tetragonal MgPd5Te (P4/mmm, tetragonal) by PBEsol -> heat of formation -0.46 eV atom⁻¹
monoclinic As3Pb (C2/m, monoclinic) by r²SCAN -> heat of formation 0.01 eV atom⁻¹
orthorhombic GePtZr (Pnma, orthorhombic) by HSEsol -> heat of formation -1.20 eV atom⁻¹
monoclinic CdCu2GeSSe3 (Cm, monoclinic) by r²SCAN -> heat of formation -0.44 eV atom⁻¹
Ba12Pd5Cu (C2/m) by r2SCAN+rVV10 -> heat of formation -0.33 eV atom⁻¹
hexagonal GePdTi (P-62m, hexagonal) by r²SCAN -> heat of formation -0.70 eV atom⁻¹
orthorhombic KS3Tl (Cmc21, orthorhombic) by r2SCAN+rVV10 -> heat of formation -0.60 eV atom⁻¹
monoclinic HoI6Na2Rb (C2, monoclinic) by r2SCAN+rVV10 -> heat of formation -1.56 eV atom⁻¹
Cs2Se3 (Cmc21) by r2SCANh -> heat of formation -1.01 eV atom⁻¹
rhombohedral Hg5STe4 (R3m, rhombohedral) by HSEsol -> heat of formation -0.24 eV atom⁻¹
orthorhombic SnTaTi2 (Cmcm, orthorhombic) by r²SCAN -> heat of formation -0.30 eV atom⁻¹
BaPd2In2 (P4/nmm) by r2SCAN+rVV10 -> heat of formation -0.67 eV atom⁻¹
orthorhombic As2Cs2Pd (Cmcm, orthorhombic) by r2SCAN+rVV10 -> heat of formation -0.66 eV atom⁻¹
orthorhombic Se2Si (Fdd2, orthorhombic) by HSE06+D3 -> heat of formation -0.47 eV atom⁻¹ [measured: Se2Si (Ibam): formation enthalpy -180 kJ/mol (298 K, thermochemical tables)]
orthorhombic CsN (Immm, orthorhombic) by r²SCAN -> heat of formation -0.11 eV atom⁻¹
hexagonal ClGd2Ni2 (P63/mmc, hexagonal) by r2SCAN+rVV10 -> heat of formation -0.95 eV atom⁻¹